First-principles data

Crystal  Space group  Theory  Remark  Result  observed
triclinic Pb₃(BO₃)₂  P1̄  DFT-HSE06  -  computed smallest direct gap 3.30 eV; computed band gap with SOC 3.14 eV; mass density 7.01 g/cc; formation energy with respect to competing phases 41 meV per atom  -
orthorhombic silver fluoroborate (AgBF₄)  Pnma  DFT-HSE06  -  computed smallest direct gap 5.35 eV  -
tetragonal CaB₂C₂  I4/mcm  DFT-HSE06  -  computed smallest direct gap 1.68 eV  -
aluminum nitride (AlN)  -  DFT-r2SCAN  -  computed smallest direct gap 4.88 eV  band gap = 6.2 eV (2H, 300 K)
monoclinic Hg₂ZnSe₃  Cc  DFT-HSE06  -  computed smallest direct gap 0.53 eV; computed band gap with SOC 0.41 eV; mass density 7.17 g/cc; formation energy with respect to competing phases 9 meV per atom  -
Li2ZnGeTe4  I-4  HSE06+D3  -  computed smallest direct gap 2.17 eV; mass density 4.94 g/cc; formation energy with respect to competing phases 24 meV per atom  -
triclinic ordered Hf₀.₂₅Zr₀.₇₅O₂  P1  DFT-HSE06  -  computed smallest direct gap 5.74 eV  -
ScAlCO  P63mc  DFT-HSE06  -  computed smallest direct gap 3.49 eV  -
SrBe3O4  P-62c  DFT-HSE06  -  computed smallest direct gap 5.73 eV; computed band gap with SOC 5.71 eV  -
tetradymite-type Sb₂Te₂Se  -  DFT-HSE06  -  computed smallest direct gap 0.39 eV  band gap = 0.34 eV (296 K, optical transmission)
orthorhombic ordered Mg₀.₅Zn₀.₅S  Pna2₁  DFT-HSE06  -  computed smallest direct gap 4.08 eV  -
orthorhombic NaLiTe  Pnma  HSE06+D3  -  computed smallest direct gap 3.62 eV; mass density 3.96 g/cc; formation energy with respect to competing phases -54 meV per atom  -
orthorhombic CsErCdTe₃  Cmcm  HSEsol  4f levels left out  computed smallest direct gap 2.18 eV; computed band gap with SOC 1.85 eV  -
tetragonal ordered Ge₀.₅Si₀.₅S₂  I4̄  DFT-HSE06  -  computed smallest direct gap 3.79 eV; computed band gap with SOC 3.47 eV  -
wurtzite magnesium selenide  -  DFT-HSE06  -  computed smallest direct gap 3.60 eV; computed band gap with SOC 3.49 eV; mass density 3.25 g/cc; formation energy with respect to competing phases -698 meV per atom  MgSe (rock salt, Fm-3m): density = 4.21 g/cm³; MgSe (zinc blende, F-43m): band gap = 4.05 eV (300 K); MgSe (zincblende, F-43m): band gap = 4.0 eV
rhombohedral NaInS₂  R3̄m  DFT-HSE06  -  computed smallest direct gap 3.04 eV  -
tetragonal Ag₂BeGeS₄  I4̄  DFT-HSE06  -  computed smallest direct gap 2.69 eV  -
Na5Mn3Sb2O10  P1  r2SCAN+U  -  computed smallest direct gap 1.52 eV; computed band gap with SOC 1.15 eV  -
Mg6TiO8  Fm-3m  DFT-HSE06  -  computed smallest direct gap 5.59 eV; mass density 3.57 g/cc; formation energy with respect to competing phases 29 meV per atom  -
InSbS  C2/m  DFT-HSE06  -  computed smallest direct gap 1.89 eV  -
α-gallia  R3̄c  DFT-HSE06  -  computed smallest direct gap 4.95 eV  smallest direct gap = 5.3 eV (α (corundum))
orthorhombic BaAl₄O₇  Pnma  DFT-HSE06  -  computed smallest direct gap 6.13 eV; computed band gap with SOC 6.03 eV  -
trigonal Sc₃TeI₇  P3m1  DFT-HSE06  -  computed smallest direct gap 2.49 eV  -
trigonal ordered WSe₀.₅S₁.₅  P3m1  DFT-HSE06  -  computed smallest direct gap 1.89 eV  -